Simulation summary

Formula  Symmetry  System  Method  Average volume per atom [Å^3/atom]  expt.
K2PdCl4  P4/mmm  +1.5% biaxial strain in the (001) plane  LDA  26.1  unstrained K2PdCl4 (P4/mmm): volume 28.77 Å³/atom (diffraction)
orthorhombic Ba2LaCu3O7  -  +3% (001) biaxial strain  PET-OMAD-S (machine-learned potential)  14.0  -
Ge2Si3C3Sn2  P3m1, no. 156  -  rev-vdW-DF2  16.7  -
ordered Cd0.5Zn0.5Se  P3m1, no. 156  uniaxially strained by -3% along [1-100]  PBEsol  25.0  -
ordered InP0.5As0.5  P-4m2, no. 115  -  PBE  27.9  -
TiS  P-6m2, no. 187  -  GFN1-xTB (tight binding)  15.7  TiS (R-3m): volume 14.86 Å³/atom (diffraction)
Ta3Nb3C2N4  P-3m1, no. 164  -  MACE-MPA-0 (machine-learned potential)  11.2  -
KNbS3  R3m  -  PBE  24.2  -
FeO  Fm-3m  -  PW91  10.0  volume 10.12 Å³/atom (298 K, diffraction)
Li2TaOsO6  R3, no. 146  -  PBE  10.6  -
CdZnO2  P-4m2  -  PBE  14.4  -
δ-WC  -  -  PBEsol  10.3  volume 10.32 Å³/atom (diffraction)
VSi5C6  P-4m2, no. 115  -  PBE  10.7  -
NaCl-type YS  -  -  PET-MAD-S 1.6 (machine-learned potential)  21.2  volume 20.65 Å³/atom (diffraction)
Ba2YInSe5  Cmc21, no. 36  +4.5% (001) biaxial strain  PBEsol  30.4  unstrained Ba2YInSe5 (Cmc21): volume 29.37 Å³/atom (153 K, diffraction)
Ba2BiTaO6  P4/mmm, no. 123  -  r2SCAN  15.9  -
alpha-CsCl  Pm-3m  at 2 GPa  PBEsol  31.0  CsCl (Pm-3m) at ambient pressure: volume 35.04 Å³/atom (diffraction)
ordered GaP0.75As0.25  P-4m2, no. 115  -  PBE+D3  21.5  -
BaZnSe2  P3m1, no. 156  under an applied pressure of 1.5 GPa  AM05  31.8  -
Ta2Ru3Al3  Pmmm, no. 47  -  PBE  15.2  -
ordered GaP0.2As0.8  R3m, no. 160  -  GFN1-xTB (tight binding)  23.7  -
Ti3VO8  C2/m, no. 12  +0.75% (100) biaxial strain  MACE-MPA-0 (machine-learned potential)  10.7  -
NbW2MoSe8  P3m1, no. 156  -1.2% (0001) biaxial strain  PBE+D3(BJ)  19.7  -
MoNbAg2Al4  Pmm2, no. 25  -0.8% (100) biaxial strain  PBEsol  15.8  -